Calculations on hexagonal BaRh3Ni2 in P6/mmm with DFT (PBEsol) yield a volume per atom of 16.3 A^3/atom.
With PET-OMat-S (machine-learned potential), we obtain for tetragonal CrRh2Pb in I4/mmm a volume per atom of 16.2 A^3/atom.
In the lab, CuGaTe2 (I-42d) shows a band gap of 1.23 eV (chalcopyrite). With GW (G0W0 from HSE06), we obtain for chalcopyrite CuGaTe2 in I-42d a theoretical electronic band gap of 1.43 eV.
With DFT (PBEsol), we obtain for Ba2YTaO6 in P4/mmm a volume per atom of 15.0 A^3/atom.
Calculations on BaPbAg2Te2F2 in P4mm with r2SCAN meta-GGA yield a volume per atom of 23.9 A^3/atom.
Calculations on rhombohedral InGa5BP7 in R3m with r2SCAN meta-GGA yield a theoretical density of 4.144 g/cm3, an average nearest-neighbor distance of 2.292 Å, an a of 3.815 Å, a cell length c of 65.90 Å and a mean first-shell distance at the P site of 2.344 Å.
When IrGe (Pnma) at ambient pressure is measured, the volume is 15.37 Å³/atom (diffraction). With DFT-LDA, we obtain for orthorhombic IrGe in Pnma (12 GPa) a volume per atom of 14.5 A^3/atom.
Calculations on Fe6CoSi in P4/mmm (+0.5% biaxial strain in the (110) plane) with r2SCAN meta-GGA yield a DOS within ~0.2 eV of EF of 0.652 states/eV per atom, a spin polarisation near the Fermi level of -46.82 % and a largest single-site spin moment (m_max) of 2.558 μ_B.
With N12-SX, we obtain for trigonal Li2MgNi3H9 in P-3m1 a theoretical electronic band gap of 0.00 eV.
With HSE06 hybrid DFT, we obtain for monoclinic BaCa5O6 in C2/m (+1.5% (001) biaxial strain) a largest Ca–ligand distance in the first coordination shell of 2.540 Å and a strain perpendicular to the (001) plane of -0.868 %.
Calculations on tetragonal SrCu2O2 in I4_1/amd with HSE06 hybrid DFT yield a volume per atom of 14.9 A^3/atom.
Calculations on Zr6MoWN12 in Cm (+0.5% uniaxial strain along [010]) with DFT (PBEsol) yield a theoretical min. direct gap of 1.667 eV.